Formula; Symmetry; System; Functional; Remark; Maximum zone-center phonon frequency (no LO-TO splitting) [1/cm]; experiment
rock-salt ZnO; Fm-3m; -1% uniaxial strain along [001]; LDA; without LO-TO splitting; 281; ZnO (P63mc): highest zone-centre phonon = 552 cm⁻¹ (the silent B1 mode, at 10 K, by inelastic neutron scattering, on a single crystal)